antiperovskite NSbSr3, +2.4% biaxial (111) strain at constant perpendicular cell length by DFT-HSE06 -> calculated band gap 0.97 eV; vs measured: unstrained NSbSr3 (Pm-3m): band gap 1.15 eV (powder, diffuse reflectance)
SrCaO2 in P4/mmm by DFT-PBEsol -> mean lattice thermal conductivity at 300 K 5.790 W/(m K), lattice thermal conductivity across the c axis at 300 K 5.944 W/(m K), lattice thermal conductivity along the c axis at 300 K 5.482 W/(m K), mean lattice thermal conductivity at 300 K with a single isotope of each element 5.810 W/(m K)
villiaumite (sodium fluoride), ε_[111] = +1%, uniaxial by PET-OMAD-S+D3(BJ) (machine-learned potential) -> volume 12.1 Å³/atom; vs measured: unstrained NaF (Fm-3m): volume 12.44 Å³/atom (303 K, diffraction)
SnHfO4 in Cmmm by DFT-PBE -> calculated smallest direct gap 2.400 eV
Pd2AuAgSn in P3m1 by DFT-r2SCAN -> energy of formation -0.20 eV/atom
chalcopyrite silver aluminum telluride by DFT-PBEsol -> volume 29.9 Å³/atom; vs measured: volume 29.31 Å³/atom (diffraction)
NbHfCN in P4/mmm by DFT-PBEsol -> density of states within about 0.2 eV of the Fermi level 0.350 states/eV per atom, mean Fermi velocity 8.012 10⁵ m/s, shear modulus (Hill average) 191.3 GPa, Young's modulus (Hill average) 472.7 GPa, elastic constant C11 564.0 GPa, elastic constant C12 233.1 GPa
CP2Sr in R-3m by DFT-r2SCAN -> density 2.175 g/cm³, mean distance to the nearest neighbour 2.007 Å, lattice constant a 4.889 Å, lattice constant c 17.87 Å, mean distance from the P site to its first shell of neighbours 1.634 Å
AsKZn in P63/mmc by DFT-HSE06 -> calculated band gap 1.27 eV
hexagonal lithium peroxide in P63/mmc, under biaxial strain of -3% in the (11-20) plane by DFT-PBEsol -> volume 7.6 Å³/atom; vs measured: unstrained LiO (P63/mmc): volume 8.37 Å³/atom (diffraction)
hcp hafnium in P63/mmc by DFT-PBEsol -> resistivity from phonons at 300 K (in the basal plane) 30.66 μΩ cm, resistivity from phonons at 300 K (along c) 27.98 μΩ cm, electron-phonon coupling constant λ 0.412, electrons' mean free path at 300 K 5.074 nm; vs measured: resistivity 32 μΩ cm (hexagonal, single crystal, in the basal plane, 273 K), resistivity 32.7 μΩ cm (hexagonal, single crystal, along c, 273 K), electron–phonon coupling constant 0.34 (by McMillan's formula, from Tc and Debye temperature, mu* = 0.13)
PbF2 in Fm-3m by PET-OMAD-S (machine-learned potential) -> shear modulus (Hill average) 19.09 GPa, Young's modulus (Hill average) 52.33 GPa, elastic constant C11 95.65 GPa, elastic constant C12 53.62 GPa, elastic constant C44 17.90 GPa, Poisson's ratio (Hill average) 0.371; vs measured: shear modulus 22.7 GPa (β), Young's modulus 60.6 GPa (β), C11 88.8 GPa (cubic, single crystal, 300 K), C12 47.2 GPa (cubic, single crystal, 300 K), C44 24.54 GPa (fluorite, single crystal), Poisson's ratio 0.333 (fluorite, 300 K, Hill average of single-crystal elastic constants, ultrasonic pulse)